Computed values

[r²SCAN] GeC in R-3m, -1.5% biaxial strain in the (10-10) plane: E(ε) − E(0) = 8.028 meV per atom, ⟨σ∥⟩ (tension positive) = -6.983 GPa
[GGA-PBEsol] NaCl-type InAs, uniaxially strained by -1.5% along [110]: V/N = 22.4 Å³/atom; vs experimental value: unstrained InAs (F-43m): volume = 27.79 Å³/atom (diffraction)
[optB88-vdW] Nb2TiMo in Cmm2, orthorhombic, using the Nb2WMo cell parameters: N(E) within ~0.2 eV of EF = 1.350 states/eV per atom, Fermi velocity averaged over the Fermi surface = 3.349 10⁵ m/s
[r²SCAN] LaAu4 in I4/mmm, tetragonal: formation energy = -0.63 eV per atom
[r2SCAN+D3(BJ)-ATM] ordered AlTe0.5S0.5 in C2/m, monoclinic: εs = 7.9
[PET-OMAD-S (machine-learned potential)] Nb2Ti2C3 in R3m, rhombohedral: lowest zone-center optical phonon frequency (negative if imaginary) = 99.64 cm⁻¹
[HSEsol] LaNi2P2 in I4/mmm, tetragonal: V/N = 14.7 Å³/atom; vs experimental value: volume = 15.47 Å³/atom (diffraction)
[vdW-DF2] InGa3As2Sb2 in R3m: formation energy = -0.18 eV per atom
[PET-OMat-S (machine-learned potential)] CdAs2 in I4_122, tetragonal, -1.5% biaxial strain parallel to (110): E(ε) − E(0) = 2.985 meV per atom, ⟨σ∥⟩ (tension positive) = -1.229 GPa
[GGA-PBEsol] ordered Mg0.25Zn0.75S in P-43m, cubic, biaxially strained by -4.5% in the (001) plane, cell otherwise fixed: E(ε) − E(0) = 47.14 meV per atom, ⟨σ∥⟩ (tension positive) = -8.672 GPa
[r2SCAN+D3(BJ)] alpha-Bi2SeO5 in Aem2 (remark: without LO-TO splitting): ω_max(Γ) = 819 cm⁻¹
[HSE] CrAg3S4 in P-43m (remark: doubtful): V/N = 28.4 Å³/atom
[r²SCAN] Sr2CN2F2 in P-3m1, trigonal (remark: without LO-TO splitting): ω_max(Γ) = 2120 cm⁻¹
[HSE] PbO2 in Pnnm, orthorhombic: computed Eg = 0.36 eV; vs experimental value: PbO2 (β, P42/mnm): optical gap = 1.7 eV
[DFT-LDA] CuNi2Co3 in P4/mmm, tetragonal (remark: doubtful: it includes the strain energy of another functional's geometry): formation energy = 0.10 eV per atom
[HSE] In3Al3AsN4Sb in Cm: computed Eg = 0.00 eV
[LAK] C49 ZrSi2, uniaxial [100] strain of +3%, laterally clamped: N(E) within ~0.2 eV of EF = 0.258 states/eV per atom
[rVV10] InGeSbSe4 in R3m, rhombohedral, shear strain of +6.75% between the [11-20] and [0001] directions: E(ε) − E(0) = 5.827 meV per atom, σ_shear = 1.035 GPa
[r²SCAN] AgRhS2 in R-3m, rhombohedral: formation energy = -0.47 eV per atom
[HSE] BeHg3S4 in P-43m, cubic: computed Eg = 1.35 eV
[HSE] Ag2In in R3m: V/N = 19.8 Å³/atom
[HSE] CaYCdAg in F-43m, cubic: computed Eg = 0.00 eV
[DFT-LDA] Mg2C in Fm-3m, cubic (remark: without LO-TO splitting): ω_max(Γ) = 421 cm⁻¹
[r2SCANh] Be3Zn2SeTe4 in R3m: computed direct band gap = 2.283 eV